First-principles data

Ga3Al2P5 (Cm) / PET-OMAD-S (machine-learned potential) / formation energy: -0.5 eV atom⁻¹
BiVP2Br2 (Pm), sheet, 1 layer / DFT-LDA / total magnetic moment per atom: 0.0 μB/atom
wurtzite AlN (P63mc), neutral N vacancy, 36-atom cell / DFT (PBEsol) (remark: doubtful: the moment doesn't fit the electron count, so bands are partly filled on this k-mesh) / total magnetization of the cell: 0.675 μ_B / maximum local spin moment: 0.032 μ_B
wurtzite CdS (P63mc), (11-20) surface, 4.2 Å film / PBE0@PBE / electron affinity (EA): 3.2 eV [experiment: CdS (P63mc): electron affinity 4.8 eV (single crystal, photoemission)]
defect chalcopyrite mercury gallium selenide (I-4), neutral vacancy on the Ga sublattice (V_{Ga}) (site 2 of 2), 35-atom supercell / r²SCAN+D3(BJ) / total magnetization of the cell: 1 μ_B / maximum local spin moment: 0.138 μ_B
graphite (carbon) (P6_3/mmc), atomically thin sheet, 4-layer slab / DFT-LDA / cleaving energy: 0.1 J/m²
SnGe5Si2 (P3m1), neutral vacancy on the Sn sublattice (V_{Sn}), 32-atom supercell / GFN1-xTB (tight binding) / mean density of states in a window of roughly ±0.4 eV centred on EF: 0.319 states/eV per atom
Hf2ZrS6 (P-3m1), neutral Zr vacancy, 36-atom cell, from the pure elements / PBE+D3(BJ) / formation energy: 9.3 eV
Ba2YNbO6 (Fm-3m), (110) surface, 11.9 Å film / WC (remark: doubtful: it includes the strain energy of another functional's geometry) / γ_surf: 1.4 J/m²
Si3C2Ge (I-4m2) / PET-OMAD-S (machine-learned potential) (remark: without LO-TO splitting) / highest-frequency Γ mode without LO–TO splitting: 734 cm-1
(110)-oriented alpha-LiBi surface, thickness t = 7.1 Å / optB86b-vdW / calculated electronic band gap: 0.0 eV [experiment: bulk LiBi (P4/mmm): band gap 0 eV (a metal, no gap)]
Ge5S7Se3, atomically thin sheet / HSE03 (remark: doubtful) / VBM depth below vacuum: 6.2 eV
NaLiAl2Si4O12 (C2) / DFT (PBEsol) / average electron effective mass: 0.44 m_e
Si2N2O (disilicon dinitride oxide) (Cmc2_1), (110)-oriented surface, thickness t = 4.7 Å / DFT (PBE) / VBM depth below vacuum: 6.9 eV
PdSi (palladium monosilicide) (Pmmn), (001)-oriented surface, thickness t = 20.0 Å / vdW-DF / work function Φ: 4.0 eV
SnGe4Se2Te3 (Cm), neutral Ge on the Se site (Ge_{Se}) (site 2 of 2), relative to the pure elements, supercell of 30 atoms / DFT-LDA (remark: doubtful: it includes the strain energy of another functional's geometry) / formation energy: 1.7 eV